[optB88-vdW] CaScBiTe2Se2 in No. 10: volume = 30.4 Å³ per atom
[MACE-MPA-0 (machine-learned potential)] SiGeO4 in Cmmm: volume = 8.9 Å³ per atom
[PBE+D3(BJ)] TaSnTe4 in P2/m: volume = 29.3 Å³ per atom
[SCAN] titanium nitride (TiN): volume = 9.5 Å³ per atom; vs expt.: volume 9.49 Å³/atom (diffraction)
[PBE+D3(BJ)] TaMoS2Se2 in No. 156: volume = 19.3 Å³ per atom
[rev-vdW-DF2] PbSi3C2Ge2 in P3m1: volume = 16.6 Å³ per atom
[SevenNet-l3i5 (machine-learned potential)] zinc indium sulfide (ZnIn2S4) in No. 82: volume = 25.0 Å³ per atom; vs expt.: ZnIn2S4 (R3m): volume 22.90 Å³/atom (diffraction)
[DFT (PBE)] HfZr2Ti3N6 (hafnium zirconium titanium nitride) in No. 156, (11-20) biaxial strain, ε = +1%: volume = 11.0 Å³ per atom
[rigid-ion Morse (force field)] Ba2ZrSnO6 in P4/mmm, -1.5% biaxial strain in the (100) plane: volume = 14.1 Å³ per atom
[GFN1-xTB (tight binding)] SnSi7 in R3, -3% biaxial strain in the (11-20) plane: volume = 19.8 Å³ per atom
[r2SCAN meta-GGA] LuNaSSe in No. 109: volume = 22.5 Å³ per atom
[EAM (force field)] copper dialuminide (CuAl2) in No. 139, (001) biaxial strain, ε = +1.2%: volume = 13.5 Å³ per atom; vs expt.: unstrained CuAl2 (I4/mcm): volume 14.96 Å³/atom (diffraction)